Calculated properties

Compound	Space group	Case	Method	Remark	Cell volume per atom [A^3/atom]	observed
Pb3HgTe4	P4/mmm	-	r²SCAN	-	33.4	-
monoclinic C4H10N2S4	P2_1/c, #14	at 8 GPa	rVV10	doubtful: the k-mesh, or the interpolation on it, may be too coarse	8.8	-
orthorhombic C2HCl5	Pnma, #62	under uniaxial strain of +2.4% in the [001] direction	MACE-MPA-0+D3(BJ) (machine-learned potential)	-	22.0	-
tetragonal ordered Mg0.2Cd0.4Hg0.4Te	I-4m2, #119	under uniaxial strain of +2% in the [001] direction	PET-MAD-S 1.6 (machine-learned potential)	-	35.1	-
tetragonal Pd5TeV	P4/mmm, #123	-	CHGNet 0.3.0 (machine-learned potential)	-	17.2	-
orthorhombic copper titanate	Pnma, #62	-	r²SCAN	-	10.0	-
orthorhombic NbPdSi	Pnma, #62	+2.4% (010) biaxial strain	HSE	-	15.2	-
rhombohedral ordered Rb2.5Li0.5Sb0.5As0.5	R3m, #160	-	PET-OMat-S (machine-learned potential)	-	40.8	-
tetragonal CaFS2Sb	P4/nmm, #129	-	LDA	-	19.4	-
tetragonal As5Ca2Co6	I4/mmm, #139	-	GGA-PBE	-	15.6	-
L12-ordered Fe3Pt	-	under uniaxial strain of +1.5% in the [110] direction	MACE-MPA-0 (machine-learned potential)	-	13.1	unstrained Fe3Pt (Pm-3m): volume 14.49 Å³/atom (diffraction)
tetragonal CuO8Zn7	P4/mmm, #123	-	r²SCAN	-	9.7	-
orthorhombic ordered Sn0.5Ge2.5Pb	Pmm2, #25	-	r²SCAN	-	28.7	-
K4BeAsP	R3m	-	r²SCAN	-	33.3	-
Ba2In7Sn	P-4m2	at 1 GPa	r²SCAN	-	29.9	-
K2Na3Br5	C2/m	-	r²SCAN	-	30.7	-